compound, space group, case, theory, WF [eV], experimental value
La, Im-3m, (100) surface, DFT-r2SCAN, 2.58, La (P63/mmc): work function 3.5 eV (photoelectric measurement)